First-principles data

compound  symmetry  case  functional  remark  result  measured
SnMgO₂  -  ultrathin sheet, +1% biaxial strain in its plane  DFT-r2SCAN  -  CBM effective mass 0.74 m_e  -
NbSnS₄  C2/m  -  PBE+D3(BJ)  -  cell volume per atom 21.0 Å³/atom  -
Sc₂Ge₂Te₅  P3̄m1  -2% biaxial strain in the (0001) plane  DFT (LDA)  -  CBM effective mass 0.58 m_e  -
kesterite copper zinc tin sulphide  -  +3% biaxial strain in the (001) plane  DFT-r2SCAN  -  elastic strain energy 8.714 meV per atom; mean in-plane normal stress in the tension-positive convention 2.355 GPa  -
ordered TiSi₀.₅Ge₀.₅  Pmmm  +0.5% biaxial strain in the (001) plane  DFT-r2SCAN  -  density of electronic states g(E) within roughly 0.2 eV on either side of the Fermi level 0.534 states/eV per atom  -
SiC  P3m1  -  DFT-PBE  -  density ρ 3.174 g/cm3; nearest-neighbor distance averaged over all atoms 1.894 Å; a-axis length 3.093 Å; unit cell dimension c 12.65 Å; minimum nearest-neighbour distance for Si 1.893 Å  SiC (4H, P63mc): density 3.2 g/cm³
ordered Hf₀.₂₅Zr₀.₇₅O₂  Amm2  +2.25% uniaxial strain along [010]  DFT-PBE  -  CBM effective mass 0.86 m_e  -
ZnSiN2  R3m  on the lattice of ZnGeN2  PET-MAD-S 1.6 (machine-learned potential)  -  minimum optical phonon frequency ω_min at the Γ point (imaginary modes negative) 184.2 cm⁻¹  -
K6TiVO7  Pc  -  PBE+U  -  total magnetic moment per atom 0.07 μB per atom  -
Sc3InAl2N6  P4mm  -  PET-MAD-S 1.6 (machine-learned potential)  -  heat of formation -1.47 eV/atom  -
BaHg₂Si₂S₇  Pc  -  PW91  -  hole eff. mass (directional harmonic avg.) 1.631 m_e  -
WVO₄  P2₁/c  -  DFT (LDA)  doubtful: it includes the strain energy of another functional's geometry  heat of formation -2.48 eV/atom  -
rock-salt PbSe  Fm-3m  -  DFT-PBEsol  -  K0 54 GPa  bulk modulus 54 GPa (clausthalite)
Sn₂CO₆  C222  -  r²SCAN+D3(BJ)-ATM  -  theoretical minimum direct energy gap 2.420 eV  -
GaTe (gallium monotelluride)  -  ultrathin sheet, +2.4% biaxial strain in its plane  MACE-MPA-0 (machine-learned potential)  -  minimum optical phonon frequency ω_min at the Γ point (imaginary modes negative) 43.96 cm⁻¹  -
MnFe  Pm3̄m  -  DFT (LDA)  -  a-axis length 2.741 Å; density ρ 8.929 g/cm3; nearest-neighbor distance averaged over all atoms 2.374 Å  -
WN  P63/mmc  -  PET-OMAD-S (machine-learned potential)  -  total energy with respect to the P63mc structure 13.59 meV per atom  -
ordered W₀.₇₅Mo₀.₂₅Se₀.₅Te₁.₅  Pm  -0.5% biaxial strain in the (001) plane  optB88-vdW  -  density of electronic states g(E) within roughly 0.4 eV on either side of the Fermi level 0.281 states/eV per atom  -
AlC₂N  P222₁  -  rSCAN  -  hole eff. mass (directional harmonic avg.) 0.513 m_e  -
CrNi3  R-3m  -3.6% biaxial strain in the (0001) plane  DFT-PBE  -  total magnetic moment per atom 0.31 μB per atom  -
cubic LaAlO3  Pm-3m  -3% uniaxial strain along [110]  GW (G0W0 from PBE)  -  theoretical minimum direct energy gap 4.609 eV  unstrained LaAlO3 (R-3c): band gap 5.6 eV (single crystal, optical measurement)
Ga3AlO6  Cm  at 9 GPa  PBE0@PBE  -  theoretical energy band gap 5.63 eV  Al0.5Ga1.5O3 (alloy, monoclinic beta, C2/m): band gap 5.15 eV (film, XPS energy loss onset)
MnPS₃ (manganese thiophosphate)  C2/m  +1.6% biaxial strain in the (001) plane, other dimensions held  rev-vdW-DF2  -  largest local spin magnetic moment μ_spin 4.187 μB; elastic strain energy 3.867 meV per atom; mean in-plane normal stress in the tension-positive convention 2.033 GPa  unstrained MnPS3 (C2/m): ordered moment 4.43 μB (for Mn, by neutron diffraction)
GaB3N2P2  P3m1  -  PET-OMat-S (machine-learned potential)  -  minimum optical phonon frequency ω_min at the Γ point (imaginary modes negative) 135.7 cm⁻¹  -
ReO3-type aluminum trifluoride  -  -3% biaxial strain in the (001) plane  DFT-HSE06  -  theoretical minimum direct energy gap 11.06 eV  unstrained AlF3 (R-3c): band gap 11.0 eV (approximate value)
C₂Si  P3m1  -2.4% biaxial strain in the (0001) plane  HSE06@PBE  -  theoretical energy band gap 1.92 eV  -
In3GaSe4  Cmmm  +3% uniaxial strain along [001]  r²SCAN+rVV10  -  density of electronic states g(E) within roughly 0.2 eV on either side of the Fermi level 0.357 states/eV per atom  -
AgCuIn₂S₄  I4̄  -  DFT-PBE  -  density ρ 4.683 g/cm3; a-axis length 5.722 Å; unit cell dimension c 11.46 Å; ⟨d⟩ from the In site to its 4 NNs 2.518 Å  -
ordered CsI₀.₅Br₀.₅  Fm3̄m  +1.6% biaxial strain in the (001) plane  SevenNet-0 (machine-learned potential)  -  elastic strain energy 1.209 meV per atom; mean in-plane normal stress in the tension-positive convention 0.279 GPa  -
Pt₂Au₂CdGe  P6̄m2  -  DFT-PBE  -  density ρ 15.44 g/cm3; nearest-neighbor distance averaged over all atoms 2.717 Å; a-axis length 4.624 Å; unit cell dimension c 5.631 Å; ⟨d⟩ from the Pt site to its 11 NNs 2.886 Å  -
TiMoS₄  P6̄m2  -  GFN1-xTB (tight binding)  doubtful: it relaxed to a cell whose proportions differ from the given one's by over 8%; without LO-TO splitting  highest phonon wavenumber at q = 0 (without LO–TO splitting) 395 cm⁻¹  -
ordered Sn₀.₅Si₀.₅O₂  P2₁  +3% biaxial strain in the (001) plane, other dimensions held  MACE-MPA-0+D3(BJ) (machine-learned potential)  -  elastic strain energy 4.914 meV per atom; mean in-plane normal stress in the tension-positive convention 1.438 GPa  -